Calculated properties

- FeCrO₃(PO₄) [P2₁, No. 4]: r2SCAN+U volume 14.0 Å³/atom
- Li₅Al₃V₂O₁₀ [C2/m, No. 12]: r2SCAN+U heat of formation -2.79 eV/atom
- PbI₂ (plumbous iodide) [P1, No. 1]: DFT-PBE calculated direct gap E_g^dir 1.39 eV; vs measured: PbI2 (hexagonal, P-3m1): band gap = 2.32 eV (298 K)
- HoNiGe3 [Cmmm]: DFT-r2SCAN volumetric mass density 8.32 g/cc, formation energy with respect to competing phases -13 meV per atom, total DOS at the Fermi energy 0.24 per eV per atom
- CsYHfO₄ [P1̄, No. 2]: DFT-r2SCAN volume 19.5 Å³/atom
- chalcopyrite copper indium ditelluride: DFT-HSE06 calculated direct gap E_g^dir 1.04 eV, calculated band gap in the presence of spin-orbit coupling 0.78 eV, volumetric mass density 5.89 g/cc; vs measured: band gap = 0.95 eV, band gap = 0.95 eV (chalcopyrite, 298 K), density = 6.02 g/cm³ (298 K)
- LiScBe₂Si₂ [P3̄m1, No. 164]: DFT-r2SCAN net magnetization 0.00 μ_B/atom
- ScBe₂Ge₂ [P3̄m1, No. 164]: DFT-r2SCAN heat of formation -0.26 eV/atom